{"compound": "Li₂ZrMoO₆", "space_group": "No. 146", "method": "PBEsol", "theoretical Eg [eV]": 2.66}
{"compound": "chloromagnesite (MgCl₂)", "system": "+2.4% biaxial (0001) strain at constant perpendicular cell length", "method": "PBE+D2", "theoretical Eg [eV]": 5.29, "experiment": "unstrained MgCl2 (R-3m): band gap 9.2 eV"}
{"compound": "KLaHf₂O₆", "space_group": "No. 225", "system": "under 6 GPa pressure", "method": "r²SCAN", "theoretical Eg [eV]": 3.33}
{"compound": "W4Se7Te", "space_group": "P3m1", "system": "-2.4% biaxial strain in the (0001) plane", "method": "HSE06@PBE", "theoretical Eg [eV]": 1.17}
{"compound": "Yb₂RbTlS₂Se₂", "space_group": "No. 160", "system": "-2.4% biaxial strain parallel to (0001)", "method": "r²SCAN", "theoretical Eg [eV]": 0.00}
{"compound": "Ti₂TaPd₃Si₃", "space_group": "No. 38", "system": "sheared by +3% between the [010] and [100] axes", "method": "r²SCAN", "theoretical Eg [eV]": 0.00}
{"compound": "zinc-blende HfN", "system": "+2% biaxial (110) strain at constant perpendicular cell length", "method": "PBEsol", "theoretical Eg [eV]": 0.00, "experiment": "unstrained HfN (Fm-3m): band gap 0 eV (a metal, no gap)"}
{"compound": "VTi3Si2Ge2", "space_group": "Pm", "system": "-2.4% biaxial strain in the (010) plane", "method": "LAK", "theoretical Eg [eV]": 0.00}
{"compound": "KNaGeAs₂", "space_group": "No. 46", "system": "-0.5% biaxial strain parallel to (001)", "method": "HSE06@PBE", "theoretical Eg [eV]": 1.32}
{"compound": "CdZnSSe", "space_group": "No. 156", "system": "[0001] axis strained uniaxially by -3.6%", "method": "HSE06@PBE", "theoretical Eg [eV]": 2.40, "experiment": "Cd0.5Zn0.5S0.5Se0.5 (wurtzite, P63mc): band gap 2.43 eV (film, 300 K, optical transmission)"}
{"compound": "AlSb", "space_group": "No. 216", "system": "uniaxial [111] strain of +1%, laterally clamped", "method": "r²SCAN", "remark": "doubtful: the k-points may have missed a band edge, or a crossing of bands", "theoretical Eg [eV]": 1.49, "experiment": "unstrained AlSb (zincblende, F-43m): band gap 1.63 eV"}
{"compound": "BaSb₂O₆", "space_group": "No. 162", "method": "PBE", "theoretical Eg [eV]": 2.97}